* PtRh2Re [P4/mmm]: DFT (r2SCAN) density 17.02 g cm⁻³, energy above the lowest-energy combination of other phases 3 meV/atom, atomization energy per atom 6.18 eV atom⁻¹, density of states at the Fermi level 0.84 per eV per atom
* Si: silicon with 2 C and 1 O added, and 1 Si removed, structure 0ca7ec: DFT (r2SCAN) energy change from the start -1.35 eV
* monoclinic AlGaO3: DFT (r2SCAN) enthalpy of formation -2.69 eV atom⁻¹
* PrRbS2 [R-3m]: r2SCAN+rVV10 volume 29.6 Å³/atom; vs experimental value: volume 29.44 Å³/atom (293 K, diffraction)
* (100) orthorhombic Ca2Si surface: DFT (r2SCAN) γ_surf 0.75 J m⁻²
* (001) Cs2CuS2H surface [C2/m]: r2SCAN+rVV10 γ_surf 0.27 J m⁻²
* Nb2Ba6O11 [Cm], O_{i} center: DFT (r2SCAN) E_bind (single O interstitial) 0.22 eV, excess volume of the cell with one added O atom over the pristine cell 18.2 Å^3, change in total magnetic moment of the cell on adding one O atom 0.00 μ_B
* BeK2O2 [P2_1/c]: r2SCAN+rVV10 enthalpy of formation -2.03 eV atom⁻¹
* GaN: GaN with 1 C, 1 Mg and 1 H added, and 2 Ga removed, in charge state +1, structure 8d2c77: PBEsol energy change from the start -2.20 eV
* Ga8Rh7H [P4mm], without spin polarization: DFT (r2SCAN) density 9.88 g cm⁻³, atomization energy per atom 4.52 eV atom⁻¹, density of states at the Fermi level 0.285 per eV per atom
* 1 µm of AlSb, doped to 1e15 cm⁻³: DFT (PBEsol) energy relative to the constituent binaries 0.0 meV/atom
* (11-20) Th3O4NF surface [P3m1]: DD-RSH-CAM, with the vacuum from r2SCAN E_vac − E_VBM (DD-RSH-CAM) 4.82 eV, DD-RSH-CAM electron affinity -0.43 eV